First-principles data

According to LDA+U, NiO (R-3m) has a mean atomic volume of 8 Å^3/atom. In the lab, NiO (Fm-3m) shows a volume of 9.12 Å³/atom (diffraction).

According to HSE06, CsNaHgS2 (I-4m2) (remark: without LO-TO splitting) has a highest-frequency Γ mode without LO–TO splitting of 276 cm^-1.

At the HSE06 level, SnGe2SSeTe (Cm) (remark: doubtful: it relaxed to a cell whose proportions differ from the given one's by over 8%) shows a computed energy gap of 1.0 eV.

According to PET-OMat-S (machine-learned potential), In2S2Te (Immm) has a G_VRH of 17.02 GPa, a Young's modulus E in the Hill approximation of 44.11 GPa, a Poisson's ratio (Hill) of 0.296, a longitudinal sound velocity vl (polycrystalline) of 3.449 km s⁻¹, a polycrystalline shear wave velocity of 1.856 km s⁻¹ and a ΘD (elastic) of 202.4 K.

At the PET-OMat-S (machine-learned potential) level, Ti4InC2P (P-6m2) shows a bulk modulus K of 140 GPa.

According to MS1, NbMoSi4C6 (Pmm2) has a mean atomic volume of 11 Å^3/atom.

At the SevenNet-l3i5 (machine-learned potential) level, Cu3PSe4 (P-43m) ((001) plane strained biaxially by +1%, remaining dimensions unchanged) shows a lowest zone-center optical phonon frequency (negative if imaginary) of 40.55 cm^-1.

According to rSCAN, RbCdP (P-6m2) has a mean atomic volume of 30 Å^3/atom.

At the vdW-DF-cx level, NbWMo4 (Cmm2) shows a computed energy gap of 0.0 eV.

According to HSE06, MgB2GeN4 (I-42m) (ε_[100] = -1.2%, uniaxial) has a computed smallest valence-to-conduction band gap at the same k-point of 4.481 eV.

At the HSEsol level, Ti3N4 (C2/m) shows a computed smallest valence-to-conduction band gap at the same k-point of 1.234 eV.

According to DD-RSH-CAM, CaRhO6I (P312) has a computed smallest valence-to-conduction band gap at the same k-point of 5.180 eV.

According to LDA, Mg2ZnC3N6 (C2/m) (remark: doubtful: it includes the strain energy of another functional's geometry) has a formation energy of -0.6 eV/atom.

At the MACE-MPA-0+D3(BJ) (machine-learned potential) level, AlInB2PAs3 (Cm) shows a formation energy of 0.1 eV/atom.

According to HSE06, Hg3ZnTe4 (Amm2) (at 2 GPa) has a mean atomic volume of 32 Å^3/atom.

At the PBEsol level, Zn2Sn2SSe2Te (Pmm2) shows a lowest zone-center optical phonon frequency (negative if imaginary) of -108.6 cm^-1.